Computed values

Rb2TiBr4Cl2 (space group I4/mmm) by DFT (PBEsol) -> max. Γ phonon freq. (computed cell) 342.4 cm^-1, ΔE_mix vs. Fm-3m Rb2TiBr6 and Fm-3m Rb2TiCl6 2.102 meV/atom
ZnTlAlSeS2Te (space group P1) by PET-OMat-S (machine-learned potential) -> cell volume per atom 27 Å3/atom
LiSrCuCl3F3 (space group P1) by DFT (r2SCAN) (remark: not the ground state) -> formation energy -2.2 eV atom⁻¹
HgZnSSe (space group R3m), -1.5% (0001) biaxial strain by PET-OMAD-S (machine-learned potential) (remark: without LO-TO splitting) -> highest Γ-point phonon frequency 299 cm^-1
iron antimonide FeSb2 (space group Pnnm) by DFT (r2SCAN) -> cell volume per atom 20 Å3/atom; vs experimental value: volume = 20.32 Å³/atom (diffraction)
Ag2PbZrS2Se2 (space group C2) by DFT (r2SCAN) -> hole effective mass (harmonic mean over directions) 0.481 m₀, VRH shear modulus G 6.16 GPa, VRH-averaged elastic modulus E 17.04 GPa, ν_VRH 0.383, polycrystalline P-wave velocity 2.360 km s⁻¹
zirconium tin platinum sulfide Zr2Sn2PtS10 (space group P-3m1) by HSE06+D3(BJ) -> theoretical energy gap 1.1 eV
Mo4GeSn3 (space group P-6m2) by hybrid DFT (HSE06) -> cell volume per atom 18 Å3/atom